Simulation summary

crystal, symmetry, case, experiment, theory, remark, result
Ta4Pd, Fmmm, -, -, DFT (PBEsol), -, softest optical mode frequency at q = 0 (negative if unstable) 42.39 1/cm
RhNiCd2, P4/mmm, -, -, DFT (PBEsol), -, stiffness matrix element C13 137.0 GPa; stiffness matrix element C33 177.9 GPa; stiffness matrix element C44 102.8 GPa; ν_VRH 0.335; aggregate compressional wave velocity V_P 4.621 km s⁻¹; transverse acoustic velocity v_T in polycrystalline form 2.303 km s⁻¹
Cd3HgZn2Se6, P3m1, -, -, optB88-vdW, doubtful: the gap is so narrow that the bands may be crossed or inverted, calculated minimum direct band gap 0.054 eV
NaSr2AsO, P4/mmm, -, -, rMS-RPBEl, -, hole effective mass (harmonic mean over directions) 0.231 m0
LuAg2In, I4/mmm, -, -, hybrid DFT (HSE06), -, V/N 20.6 Å^3/atom
Pd, Fm-3m, "+1.6% uniaxial strain along [111], other dimensions held", "unstrained Pd (Fm-3m): plasma energy 5.67 eV (from infrared Drude fit, optical), plasma energy 5.5 eV, plasma energy 5.46 eV (Drude fit by eye to infrared optical constants)", DFT (PBEsol), -, density of states N(E) averaged over approximately E_F ± 0.2 eV 2.232 states/eV per atom; average Fermi velocity 2.928 10⁵ m/s; isotropically averaged Drude plasma energy 7.404 eV; in-plane Drude plasma frequency 7.510 eV; c-axis Drude plasma frequency 7.187 eV; orientationally averaged ρλ figure of merit 4.103 10⁻¹⁶ Ω m²
BaHfN2, P4/nmm, -, -, PET-MAD-S 1.6 (machine-learned potential), -, softest optical mode frequency at q = 0 (negative if unstable) 73.71 1/cm
BiScO3, R3c, -, -, DFT (r2SCAN), -, bulk modulus B_0 95 GPa
ZnHfBi, P4/nmm, -, -, vdW-DF2, -, density of states N(E) averaged over approximately E_F ± 0.2 eV 0.511 states/eV per atom
PbGe, Pmm2, -, -, DFT (LDA), -, density of states N(E) averaged over approximately E_F ± 0.2 eV 0.188 states/eV per atom
HfSnO4, Cmmm, -3% biaxial strain in the (001) plane, -, DFT (PBEsol), -, V/N 11.8 Å^3/atom
Ca3Mg3Ge2O2, Fmm2, -, -, DFT (PBEsol), -, V/N 17.7 Å^3/atom
GaAl2P3, Imm2, +1% biaxial strain in the (001) plane, -, DFT (PBEsol), -, cell parameter a 3.901 Å; lattice parameter b 11.70 Å; unit cell dimension c 5.403 Å; mass per unit volume 2.917 g/cm3; mean nearest-neighbour distance 2.371 Å; minimum distance from Al to its nearest neighbors 2.373 Å
In5Ga2P5As2, R3m, -1.5% biaxial strain in the (0001) plane, -, RS-DDH, -, calculated minimum direct band gap 0.758 eV
W2Cu3Zn, P4/mmm, -, -, PET-OMat-S (machine-learned potential), -, formation energy from the elements 0.21 eV atom⁻¹
chalcopyrite ZnSiN2, -, at 5 GPa, -, DFT (PBEsol), -, V/N 10.0 Å^3/atom